First-principles data

AlPGeS in P3m1, on the lattice of AlPSiS / rev-vdW-DF2 / compression modulus 43 GPa
Al₄GaBAs₆ in P3m1 / PBEsol / compression modulus 76 GPa
Sc₂BaTe₄O₁₂ in P-1 / MACE-MPA-0 (machine-learned potential) / compression modulus 35 GPa
AlIn₃NSb₃ in P3m1 / r2SCAN / compression modulus 53 GPa
CO₂ in P4₂/mnm / rev-vdW-DF2 / compression modulus 8 GPa; vs expt.: CO2 (Pa-3): bulk modulus 8 GPa (from measured speeds of sound)
WSrO₄ in I4₁/amd / r2SCAN / compression modulus 69 GPa; vs expt.: WSrO4 (scheelite, I41/a): bulk modulus 63 GPa (powder, ADXRD in diamond-anvil cell)
MgSiAsP in P1, P1 configuration, 58% heteroatomic pairs / SevenNet-0 (machine-learned potential) / compression modulus 65 GPa
Cd₂Mg₂CsAs₃ in Pmmm / SevenNet-l3i5 (machine-learned potential) / compression modulus 21 GPa
InOBr in Pmmn / rev-vdW-DF2 / compression modulus 34 GPa
Pt₃CdMgSi in R3m / PET-OMAD-S (machine-learned potential) / compression modulus 165 GPa
half-Heusler SnInLi / MACE-MPA-0 (machine-learned potential) / compression modulus 31 GPa
LaZrSbO6 in P312 / r2SCAN / compression modulus 137 GPa